| Compound | Symmetry | Case | Theory | Calculated smallest direct gap [eV] | measured |
|---|---|---|---|---|---|
| ZrPt₃S₄Se₄ | No. 10 | - | HSE06 | 1.126 | - |
| CsAu₃Se₂ | No. 164 | with the lattice vectors of RbAu₃Se₂ | PBE | 2.133 | - |
| GeSiO₄ | No. 187 | - | HSE06@PBE | 5.825 | - |
| Sn₂S₃Se | No. 156 | - | LDA | 1.009 | - |
| β-indium monoselenide | No. 194 | -4.5% (0001) biaxial strain | GW (G0W0 from PBE) | 1.810 | unstrained InSe (P63/mmc): band gap = 1.28 eV |
| Cu₂InGaO₄ | No. 10 | - | GW (G0W0 from PBEsol) | 1.935 | - |
| Na₆Cl₅Br | No. 65 | - | rev-vdW-DF2 | 4.746 | - |
| ScInGa₂O₆ | No. 156 | under 4 GPa | PBE | 2.174 | - |
| Bi₂Sb₂Se₃Te₃ | No. 160 | -1% (0001) biaxial strain | PBE+D3(BJ) | 0.239 | - |
| WMoS₂Se₂ | - | two-dimensional structure, biaxial in-plane strain ε = +0.75% | HSE06@PBE | 2.062 | - |
| gallium nitride | No. 187 | - | rev-vdW-DF2 | 1.591 | GaN (wurtzite, P63mc): band gap = 3.4 eV (at Γ) |
| Sr₂BiTaO₆ | No. 148 | +2% (0001) biaxial strain | PBEsol | 2.207 | - |